When Pt2LiIn in P4/mmm is calculated with GGA-PBEsol, the second-order elastic constant C13 is 124.6 GPa, the second-order elastic constant C33 is 199.3 GPa, the second-order elastic constant C44 is 77.20 GPa, the direction-averaged ωp is 7.096 eV, the ωp (basal plane) is 6.695 eV and the c-axis Drude plasma frequency is 7.838 eV. We ran AM05 on LiCaP in P-62m and found that its second-order elastic constant C13 is 27.30 GPa, its second-order elastic constant C33 is 124.3 GPa, its second-order elastic constant C44 is 50.51 GPa, its Poisson's ratio (Voigt–Reuss–Hill average) is 0.175, its longitudinal sound velocity vl (polycrystalline) is 6.908 km/s and its isotropic aggregate VS is 4.335 km/s. When CaLiBi in P4/nmm is calculated with GGA-PBEsol, the second-order elastic constant C13 is 22.46 GPa, the second-order elastic constant C33 is 45.52 GPa, the second-order elastic constant C44 is 26.76 GPa, the Poisson's ratio (Voigt–Reuss–Hill average) is 0.209, the longitudinal sound velocity vl (polycrystalline) is 3.510 km/s and the isotropic aggregate VS is 2.129 km/s. We ran GGA-PBE on MgTe3 in P-42_1m and found that its second-order elastic constant C13 is 3.26 GPa, its second-order elastic constant C33 is 9.88 GPa, its second-order elastic constant C44 is 0.98 GPa and its Poisson's ratio (Voigt–Reuss–Hill average) is 0.273. We ran PBE+D3(BJ) on SiSSe in P3m1 and found that its second-order elastic constant C13 is 9.04 GPa, its second-order elastic constant C33 is 37.79 GPa, its second-order elastic constant C44 is 12.25 GPa and its Poisson's ratio (Voigt–Reuss–Hill average) is 0.213. When Sc2GaAlN4 in P4/mmm is calculated with GGA-PBEsol, the second-order elastic constant C13 is 131.7 GPa, the second-order elastic constant C33 is 374.2 GPa, the second-order elastic constant C44 is 175.0 GPa, the Poisson's ratio (Voigt–Reuss–Hill average) is 0.206, the longitudinal sound velocity vl (polycrystalline) is 9.328 km/s and the isotropic aggregate VS is 5.676 km/s. We ran GGA-PBE on AlB2-type niobium diboride in P6/mmm and found that its second-order elastic constant C13 is 185.7 GPa, its second-order elastic constant C33 is 436.1 GPa, its second-order elastic constant C44 is 218.4 GPa, its Poisson's ratio (Voigt–Reuss–Hill average) is 0.212, its longitudinal sound velocity vl (polycrystalline) is 9.071 km/s and its isotropic aggregate VS is 5.486 km/s. We ran GGA-PBE on BaCaO2 in P-6m2 and found that its second-order elastic constant C13 is 23.54 GPa, its second-order elastic constant C33 is 216.5 GPa and its second-order elastic constant C44 is 11.99 GPa. When Li2Ag in P6/mmm is calculated with GGA-PBEsol, the second-order elastic constant C13 is 17.79 GPa, the second-order elastic constant C33 is 113.5 GPa, the second-order elastic constant C44 is 9.81 GPa, the Poisson's ratio (Voigt–Reuss–Hill average) is 0.320, the longitudinal sound velocity vl (polycrystalline) is 3.655 km/s and the isotropic aggregate VS is 1.881 km/s. We ran GGA-PBEsol on MnNi3Al2 in P4/mmm and found that its second-order elastic constant C13 is 155.8 GPa, its second-order elastic constant C33 is 202.3 GPa, its second-order elastic constant C44 is 125.7 GPa, its largest single-site spin moment (m_max) is 3.418 Bohr magnetons and its Poisson's ratio (Voigt–Reuss–Hill average) is 0.340. When ZrMoN2 in R-3m is calculated with GGA-PBE, the second-order elastic constant C13 is 222.7 GPa, the second-order elastic constant C33 is 404.5 GPa, the second-order elastic constant C44 is 191.7 GPa, the Poisson's ratio (Voigt–Reuss–Hill average) is 0.318, the longitudinal sound velocity vl (polycrystalline) is 7.373 km/s and the isotropic aggregate VS is 3.811 km/s. When InGaS2 in R3m is calculated with PBE+D3(BJ), the second-order elastic constant C13 is 11.67 GPa, the second-order elastic constant C33 is 37.19 GPa and the second-order elastic constant C44 is 12.42 GPa. When CdGaAlSe4 in I-4 is calculated with DFT-LDA, the second-order elastic constant C13 is 35.08 GPa, the second-order elastic constant C33 is 61.77 GPa, the second-order elastic constant C44 is 33.46 GPa, the Poisson's ratio (Voigt–Reuss–Hill average) is 0.270, the longitudinal sound velocity vl (polycrystalline) is 3.745 km/s and the isotropic aggregate VS is 2.103 km/s. We ran PBE+D3(BJ) on 1T-TaSe2 in P-3m1 and found that its second-order elastic constant C13 is 17.10 GPa, its second-order elastic constant C33 is 61.56 GPa, its second-order elastic constant C44 is 22.22 GPa and its Poisson's ratio (Voigt–Reuss–Hill average) is 0.201. When HfTiC2 in P4/mmm is calculated with GGA-PBEsol, the second-order elastic constant C13 is 108.0 GPa, the second-order elastic constant C33 is 552.8 GPa, the second-order elastic constant C44 is 168.4 GPa, the Poisson's ratio (Voigt–Reuss–Hill average) is 0.207, the longitudinal sound velocity vl (polycrystalline) is 7.344 km/s and the isotropic aggregate VS is 4.465 km/s. We ran GGA-PBE on Li2NbAsO6 in R-3 and found that its second-order elastic constant C13 is 95.90 GPa, its second-order elastic constant C33 is 303.0 GPa, its second-order elastic constant C44 is 130.5 GPa, its Poisson's ratio (Voigt–Reuss–Hill average) is 0.201, its longitudinal sound velocity vl (polycrystalline) is 8.183 km/s and its isotropic aggregate VS is 5.006 km/s. We ran GGA-PBE on GaVC2 in P6_3mc and found that its second-order elastic constant C13 is 91.92 GPa, its second-order elastic constant C33 is 283.2 GPa, its second-order elastic constant C44 is 39.11 GPa, its Poisson's ratio (Voigt–Reuss–Hill average) is 0.340, its longitudinal sound velocity vl (polycrystalline) is 7.029 km/s and its isotropic aggregate VS is 3.464 km/s. We ran GGA-PBE on Ca6PBiCl6 in P4/mmm and found that its second-order elastic constant C13 is 11.89 GPa, its second-order elastic constant C33 is 78.72 GPa, its second-order elastic constant C44 is 17.08 GPa, its Poisson's ratio (Voigt–Reuss–Hill average) is 0.231, its longitudinal sound velocity vl (polycrystalline) is 4.773 km/s and its isotropic aggregate VS is 2.825 km/s. We ran DFT-LDA on ZrTe2 in P-3m1 and found that its second-order elastic constant C13 is 16.02 GPa, its second-order elastic constant C33 is 53.18 GPa, its second-order elastic constant C44 is 19.81 GPa and its Poisson's ratio (Voigt–Reuss–Hill average) is 0.217. When Al2AsSb in R3m is calculated with DFT-LDA, the second-order elastic constant C13 is 34.07 GPa, the second-order elastic constant C33 is 126.8 GPa and the second-order elastic constant C44 is 30.84 GPa. When hcp aluminium in P6_3/mmc is calculated with GGA-PBEsol, the second-order elastic constant C13 is 56.89 GPa, the second-order elastic constant C33 is 121.8 GPa, the second-order elastic constant C44 is 14.14 GPa, the Poisson's ratio (Voigt–Reuss–Hill average) is 0.369, the longitudinal sound velocity vl (polycrystalline) is 6.322 km/s and the isotropic aggregate VS is 2.876 km/s. In the lab, Al (Fm-3m) shows a Poisson's ratio of 0.34, a longitudinal speed of sound of 6.35 km/s (commercial-purity 2S-O) and a transverse speed of sound of 3.143 km/s (direct shear wave propagation). We ran GGA-PBE on YAlN2 in P4/mmm and found that its second-order elastic constant C13 is 98.41 GPa, its second-order elastic constant C33 is 331.8 GPa and its second-order elastic constant C44 is 143.8 GPa. We ran GGA-PBE on HfSiN2 in P4/mmm and found that its second-order elastic constant C13 is 110.2 GPa, its second-order elastic constant C33 is 369.8 GPa, its second-order elastic constant C44 is 23.70 GPa and its Poisson's ratio (Voigt–Reuss–Hill average) is 0.351. We ran GGA-PBEsol on ZrHfN2 in P4/mmm and found that its second-order elastic constant C13 is 110.9 GPa, its second-order elastic constant C33 is 611.9 GPa, its second-order elastic constant C44 is 125.9 GPa, its Poisson's ratio (Voigt–Reuss–Hill average) is 0.251, its longitudinal sound velocity vl (polycrystalline) is 6.884 km/s and its isotropic aggregate VS is 3.970 km/s.